compound & space group & system & functional & remark & magnetic moment [μB/atom] & experiment \\
\hline
FePt$_{3}$ & P6$_{3}$/mmc & - & hybrid DFT (HSE06) & - & 1.31 & Fe0.25Pt0.75 (alloy, Fm-3m): saturation moment per atom = 0.94 μB (4.2 K, magnetization) \\
(110) CoPt$_{4}$Zn surface & P4/mmm & d$_{slab}$ = 7.7 Å & DFT (PBEsol) & - & 0.45 & - \\
Nb8Mn5Fe3 & Pm-3m & - & hybrid DFT (HSE06) & - & 0.26 & - \\
SmPtSi & I4$_{1}$md & - & hybrid DFT (HSE06) & - & 1.79 & - \\
SmB2C2 & P4/mbm, #127 & - & PBEsol+SOC & - & 1.11 & - \\
CoFe & Pm$\bar{3}$m & - & HSE12s & - & 2.50 & saturation moment per atom = 2.35 μB (CsCl type (B2), atomically ordered) \\
V$_{2}$CrCo & P4/mmm & - & DFT (r2SCAN) & doubtful & 0.27 & - \\
(11$\bar{2}$0) RbMgCrBr$_{6}$ surface & P312 & d$_{slab}$ = 13.3 Å & HISS & - & 0.33 & - \\
(100) Np$_{2}$Ni$_{2}$In surface & P4/mbm & d$_{slab}$ = 10.5 Å & hybrid DFT (HSE06) & not the ground state & 1.64 & - \\
(111) Rb$_{2}$RuI$_{6}$ surface & Fm$\bar{3}$m & d$_{slab}$ = 12.7 Å & WC & - & 0.22 & - \\
Sc$_{2}$Co$_{3}$Al & - & (10$\bar{1}$0) surface slab, ~9 Å thick, indexed on the ordered crystal's axes, outermost Co replaced by Ir & hybrid DFT (HSE06) & - & 0.55 & - \\
(110) Heusler MnFe$_{2}$Al surface & - & d$_{slab}$ = 6.0 Å & DFT (PBEsol) & not the ground state & 0.97 & - \\
ScHfIrCo & F$\bar{4}$3m & - & DFT (r2SCAN) & - & 0.27 & - \\
RuIr3Co & - & (001) film, about 10 Å thick (on the ordered crystal's own axes), with Ni for the outermost Ir & hybrid DFT (HSE06) & - & 1.15 & - \\
EuCa$_{6}$ & R$\bar{3}$ & - & LDA (VWN) & - & 1.07 & - \\
Li2UN2 & P-3m1 & (11-20) surface, 3.4 Å film & DFT (PBEsol) & - & 0.35 & - \\
LaUW$_{2}$B$_{8}$ & Amm2 & - & DFT (r2SCAN) & - & 0.18 & - \\
Sr$_{4}$Ir$_{2}$CoPt & Pm & - & DFT (PBEsol) & - & 0.20 & - \\
(10$\bar{1}$0) W$_{2}$Fe$_{3}$P surface & P6$_{3}$/mmc & d$_{slab}$ = 12.3 Å & hybrid DFT (HSE06) & - & 1.34 & - \\
(11$\bar{2}$0) RuNi$_{3}$Cu$_{2}$ surface & P3m1 & d$_{slab}$ = 3.8 Å & DFT (PBEsol) & - & 0.39 & - \\
CoCrS$_{2}$Br$_{2}$ & P2$_{1}$/m & 2D sheet, 1 ML & vdW-DF & - & 0.50 & - \\
ZrFeNi$_{3}$Pd & R3m & - & r²SCAN-L & - & 0.62 & - \\
(11$\bar{2}$0) AgCuF$_{6}$ surface & R$\bar{3}$ & d$_{slab}$ = 7.9 Å & DFT (PBEsol) & - & 0.00 & - \\
SrMgZn & - & (001) surface slab, ~8 Å thick, indexed on the ordered crystal's axes, outermost Sr replaced by Eu & hybrid DFT (HSE06) & - & 2.42 & - \\